First-principles data

When orthorhombic Ti₆CrNi₅ [Cmmm, no. 65] is calculated with GGA-PBEsol, the cell volume per atom is 13.1 Å³ per atom.

When monoclinic CCl₃F₃Si [C2/m, no. 12] is calculated with r2SCAN+D3(BJ), the cell volume per atom is 20.7 Å³ per atom. When it is measured, the volume is 21.24 Å³/atom (diffraction).

We ran PET-MAD-S 1.6 (machine-learned potential) on orthorhombic NbRh [Cmmm, no. 65] and found that its cell volume per atom is 15.8 Å³ per atom. Experimentally, NbRh (P4/mmm) has a volume of 15.38 Å³/atom (diffraction).

We ran r²SCAN on trigonal Ti₃TaAl₂C₂ [P3m1, no. 156] ((10-10) in-plane biaxial strain of +0.75%) and found that its cell volume per atom is 14.1 Å³ per atom.

We ran GGA-PBEsol on hexagonal Ni₂Ge (dinickel germanide) [P-62m, no. 189] and found that its cell volume per atom is 11.6 Å³ per atom.

When KNaZnCdBiSb [P3m1] is calculated with GGA-PBEsol, the cell volume per atom is 29.1 Å³ per atom.

We ran HSE06+D3 on alpha-carbon monoxide and found that its cell volume per atom is 22.0 Å³ per atom.

When orthorhombic MgScPt₄Ge₂ [Amm2, no. 38] is calculated with GGA-PBEsol, the cell volume per atom is 16.2 Å³ per atom.